Crystal	Space group	System	Functional	Remark	Calculated band gap Eg [eV]	experiment
orthorhombic Ca6 Hf1 S3 Se5	Fmm2	-	r2SCAN0	-	3.89	-
YIrPtSi2	P4/nmm	(100) surface, 6.1 Å film	HSE06	-	0.00	-
orthorhombic Ge1 Ni1 V1 (110)	Pnma	9.3-Å-thick slab	HSE06	-	0.00	-
tetragonal As1 Pd1 Rh1 (100)	P4/nmm	5.8-Å-thick slab	HSE06	-	0.00	-
cubic Sc1 Zn2 Zr1 (110)	Fm-3m	11.6-Å-thick slab	HSE12s+SOC	-	0.00	-
hexagonal As2 Au1 Ti6	P-62m	-	HSE06	-	0.00	-
tetragonal Ag2 Pd1 Y3 (110)	P4/mmm	7.5-Å-thick slab	HSEsol	-	0.00	-
monoclinic Al4 Co1 Ir2 Ni1	C2/m	-	HSE06	-	0.00	-
orthorhombic As1 Hf1 Rh1	Pnma	-	optB86b-vdW	-	0.00	-
monoclinic Au3 Pd1 Sn6 (001)	P2_1/c	14.4-Å-thick slab	HSE06	-	0.00	-
orthorhombic Ni2 Si2 Yb1	Fmmm	-	r2SCAN+SOC	4f levels left out	0.00	-
monoclinic Ni2 O7 P2 (110)	C2/m	14.9-Å-thick slab	PBEsol+DMFT	not the ground state	5.86	-
HfCoPt2	I4/mmm	(100) surface, 3.9 Å film	GGA-PBEsol	-	0.00	-
Rb4SSe	R-3m	(11-20) surface, 11.0 Å film	TASK	doubtful: the result may have an error that comes from the set-up or the analysis	3.00	-
orthorhombic perovskite ScCrO3 (001)	-	10.0-Å-thick slab	HSE06	not the ground state	3.52	-
rhombohedral Ba1 Pb3 (0001)	R-3m	14.3-Å-thick slab	HSE12s	-	0.00	bulk Ba1 Pb3 (R-3m): band gap = 0 eV (a metal, no gap)
monoclinic Au5 In1	P2/m	-	HSE06	-	0.00	-
HfZr2N	Immm	(100) surface, 9.9 Å film	HSE06	-	0.00	-
BiSbSTe2	Cm	-	rev-vdW-DF2	-	0.53	-
trigonal K1 P2 Rb1 Zn2	P-3m1	-	HSE06	-	1.50	-
monoclinic Ag2 Co2 Cu1	C2/m	-	HSE12s	-	0.00	-
orthorhombic Ca2 Ni2 Zn1 (100)	Immm	8.2-Å-thick slab	HSE03	-	0.00	-
orthorhombic Al1 Ca1 Ga2 (001)	Pnma	5.6-Å-thick slab	HSE06	-	0.00	-
Ca1 Ga1 In1 Pd2	-	(100) slab, thickness t ≈ 9 Å (ordered-cell indices), Si substitution at the outermost Ga sites	rev-vdW-DF2	-	0.00	-